DFT results

When Ge6SSe5 (space group C2/m, monoclinic) is calculated with DFT-PBE, the computed bandgap is 0.0 eV. We ran DFT-PBEsol on MgHgO10 (space group C2/m, monoclinic) and found that its ΔEf is 0.2 eV atom⁻¹. We ran DFT-PBE on trisodium orthovanadate (space group I-42m, tetragonal) and found that its CBM effective mass is 2.34 m₀. We ran DFT-PBEsol on NaNbN2 (space group R-3m) (+2% biaxial strain in the (0001) plane) and found that its elastic strain energy is 13.17 meV atom⁻¹ and its average in-plane normal stress (+ tensile, − compressive) is 8.870 GPa. When a sheet of zinc monoxide is calculated with DFT-PBE, the E_vac − E_CBM is 3.6 eV. We ran RPBE on ditantalum pentoxide (space group Cmmm, orthorhombic) (Cmmm starting structure) and found that its volume per atom is 14 A^3/atom. When Ta2O5 (Pmmm) is measured, the volume is 12.73 Å³/atom (diffraction). We ran PBE+D3(BJ) on PtS2 (space group P-3m1) (+1.6% uniaxial strain along [1-100]) and found that its average lateral strain is -0.680 %. When TiMoN (space group I41md, tetragonal) is calculated with SevenNet-l3i5 (machine-learned potential) (remark: without LO-TO splitting), the highest-frequency Γ mode without LO–TO splitting is 572 cm^-1. We ran DFT-r2SCAN on Cd2AsH (space group P4/mmm, tetragonal) and found that its N(E) within ~0.2 eV of EF is 0.183 states/eV per atom, its mean magnitude of the group velocity on the Fermi surface is 8.149 10⁵ m/s, its arithmetic mean of the Voigt and Reuss shear moduli is 11.89 GPa, its Young's modulus (Voigt–Reuss–Hill average) is 33.70 GPa, its elastic modulus C11 is 82.43 GPa and its elastic modulus C12 is 79.19 GPa. We ran HSE06@PBE on WMoSe4 (space group P-6m2, hexagonal) (+2% biaxial (0001) strain at constant perpendicular cell length) (remark: doubtful: the k-points may have missed a band edge, or a crossing of bands) and found that its computed bandgap is 1.3 eV. Experimentally, Mo0.5W0.5Se2 (monolayer, P63/mmc) has an optical gap of 1.65 eV (monolayer, 12 K, photoluminescence). When platinum monosilicide (space group P63/mmc, hexagonal) is calculated with DFT-PBEsol, the ΔEf is -0.6 eV atom⁻¹. Measurements on PtSi (Pnma) find a formation enthalpy of -120 kJ/mol (298.15 K). We ran SevenNet-0 (machine-learned potential) on Hf5CuSn3 (space group P63/mcm) (+2% biaxial strain in the (0001) plane) and found that its elastic strain energy is 9.482 meV atom⁻¹ and its average in-plane normal stress (+ tensile, − compressive) is 3.633 GPa.